crystal, space group, case, theory, remark, result, observed
Mg5MnV2O8, Pm, -, r²SCAN+U, -, cell volume per atom 10 Å³/atom, -
orthorhombic BaHf5Sn3, "Cmcm, No. 63", -, r²SCAN, -, maximum on-site magnetic moment 0.40 μ_B; saturation magnetisation μ_0M_s 0.00 T; magnitude of the spin polarisation P at the Fermi energy 0.00 %; FM stabilisation energy against the most favourable competing order -13 meV per magnetic atom, -
monoclinic NbGa3B2, "Pm, No. 6", -, r²SCAN, -, formation energy from the elements -0.3 eV per atom, -
trigonal RbSr2AsI2, "P3, No. 143", -, r²SCAN, -, cell volume per atom 42 Å³/atom, -
tetradymite (Bi2Te2S), "R-3m, No. 166", -, r²SCAN+D4, -, shear modulus of elasticity 17 GPa; elastic modulus 42 GPa, -
Sr2Mg10Hg2Pb7, I4mm, -, r²SCAN, -, crystal density 6.37 g/cc; energy relative to competing phases 58 meV atom⁻¹; atomization energy per atom 2.21 eV per atom; density of states at the Fermi energy 0.12 per eV per atom, -
monoclinic CrSn2O6, "P21/c, No. 14", -, r²SCAN+U+rVV10, -, formation energy from the elements -2.0 eV per atom, -
orthorhombic MnTiTe2, "Pbcn, No. 60", -, HSE06+D3, -, formation energy from the elements -0.9 eV per atom, -
orthorhombic NiPd5In2, "Cmmm, No. 65", -, r²SCAN, -, maximum on-site magnetic moment 0.72 μ_B; saturation magnetisation μ_0M_s 0.00 T; magnitude of the spin polarisation P at the Fermi energy 0.00 %; FM stabilisation energy against the most favourable competing order -10.1 meV per magnetic atom, -
cubic Sc2Tc2O7, "Fd-3m, No. 227", -, r²SCAN, not an altermagnet, degree of spin polarisation of a current flowing in the best direction 0.00 %; largest altermagnetic band splitting 0.00 eV; avg. altermagnetic splitting ΔE_avg 0.000 eV, -
TlBiO4, P2/c, -, r²SCAN, -, shear modulus of elasticity 40 GPa; elastic modulus 106 GPa, -
WTcSi, Pnma, -, r²SCAN, -, cell volume per atom 14 Å³/atom, -
TaIr12In3B2, Pn-3m, -, r²SCAN, -, formation energy from the elements -0.3 eV per atom, -
Ta2Co3Ge, P63/mmc, -, r²SCAN, -, cell volume per atom 13 Å³/atom, -
orthorhombic nickel ferrite, "I212121, No. 24", -, r²SCAN+U, -, calculated min. direct gap 2.11 eV, -
GaHfSbO6, P321, -, r²SCAN+rVV10, -, crystal density 7.81 g/cc; energy relative to competing phases 52 meV atom⁻¹; atomization energy per atom 5.77 eV per atom, -
tetragonal Mn(NH2)2, "P42/nmc, No. 137", -, r²SCAN+rVV10, -, cell volume per atom 9 Å³/atom, Mn(NH2)2 (I41/acd): volume 9.42 Å³/atom (diffraction)
MgRu3Sb3, Cm, -, r²SCAN+rVV10, -, magnetic moment 0.0 μB/atom, -
(100)-oriented cubic Sr21Bi8Br18 surface, "Fm-3m, No. 225", -, r²SCAN, -, ionization energy 3.9 eV, -
rhombohedral TiSnO2, "R-3m, No. 166", -, r²SCAN+U+rVV10, the magnetic order is undecided, magnetic moment 0.0 μB/atom, -
rhombohedral Cr6Ga2GeCN2, "R-3m, No. 166", -, r²SCAN, -, formation energy from the elements -0.3 eV per atom, -
monoclinic Ca3YTiNb3O12, "Pc, No. 7", "double counting: fixed, bands: pbesol, kelvin: 600", PBEsol+DMFT at 600 K with a fixed double counting, -, relative DMFT spectral weight of the magnetic ions at the poorer gap edge (taken as 0 for no gap or a gap set by a wide band) 0.00 %, -
cubic V3Mn3Fe4Si2C2, "F-43m, No. 216", "double counting: fixed, bands: r2scan, kelvin: 600", r²SCAN+DMFT at 600 K with a fixed double counting, -, relative DMFT spectral weight of the magnetic ions at the poorer gap edge (taken as 0 for no gap or a gap set by a wide band) 0.00 %, -
orthorhombic Ni3PdO4, "Cmmm, No. 65", -, r²SCAN, -, magnetic moment 0.0 μB/atom, -